DFT results

DFT-PBEsol predicts that Ga2In2PSb3 (space group Amm2, No. 38) ((001) biaxial strain, ε = +2.4%) has a cell parameter a of 4.461 Å, a unit cell dimension b of 8.875 Å, a c-axis length of 12.04 Å, a mass density of 5.332 g/cc, an average nearest-neighbor distance of 2.604 Å and a shortest In–neighbor distance in the first coordination shell of 2.658 Å.
DFT-r2SCAN gives SnZrPb2O6 (space group P4mm, No. 99) a hole effective mass (harmonic mean over directions) of 1.030 m0.
PET-OMat-S (machine-learned potential) gives Pt2LaSi (space group R-3m, No. 166) a G_Hill of 31.50 GPa, a VRH Young's modulus of 86.75 GPa, a single-crystal elastic constant C11 of 188.1 GPa, a single-crystal elastic constant C12 of 108.8 GPa, a single-crystal elastic constant C13 of 81.60 GPa and a single-crystal elastic constant C33 of 152.9 GPa.
HSE06@PBE predicts that LiNa5F6 (space group C2/m, No. 12) (uniaxial strain ∥ [100]: -0.5%) has a computed band-gap energy of 8.49 eV.
DFT-PBEsol predicts that CrAuS2 (space group R-3m, No. 166) (remark: not the ground state) has a mass density of 7.912 g/cc, an average nearest-neighbor distance of 2.477 Å, a cell parameter a of 3.417 Å, a c-axis length of 19.50 Å and an average nearest-neighbor distance at the 6-coordinate Au site of 2.740 Å. Experimentally, it has a = 3.502, c = 21.531 Å (powder X-ray diffraction).
DFT-PBE gives AlGaN2 (space group Cm, No. 8) ((001) biaxial strain, ε = -2%) a first-shell Ga bond distance (max.) of 1.965 Å and a strain component in the direction normal to (001) of 1.388 %.
optB88-vdW predicts that BaCl2 (barium chloride) (space group P-3m1, No. 164) (remark: doubtful: it includes the strain energy of another functional's geometry) has a formation energy of -2.70 eV atom⁻¹. When BaCl2 (Pnma) is measured, the formation enthalpy is -860 kJ/mol, or -2.97 eV/atom (standard enthalpy, from Born-Haber cycle data).
DFT-PBEsol predicts that Ga2CuInO4 (space group P-6m2, No. 187) has an incompressibility of 154 GPa.
MACE-MPA-0 (machine-learned potential) gives Sn4S5Se3 (space group R3m) (+1.6% biaxial strain in the (0001) plane) a cell volume per atom of 26.1 Å3/atom.
PET-OMat-S (machine-learned potential) gives InBP2 (space group P-4m2, No. 115) a lowest zone-center optical phonon frequency (negative if imaginary) of 105.9 1/cm.
GLLB-SC predicts that SiC (silicon carbide) (space group P6_3/mmc, No. 194) has a me* of 0.28 m0. As measured, SiC (phase not stated) has an electron mass of 0.6 m_e.
DFT-PBE gives In2B2N3As (space group Pmm2, No. 25) a mass density of 5.456 g/cc, an average nearest-neighbor distance of 1.865 Å, a cell parameter a of 2.758 Å, a unit cell dimension b of 3.093 Å, a c-axis length of 13.14 Å and an average In-site bond length (first coordination sphere) of 2.171 Å.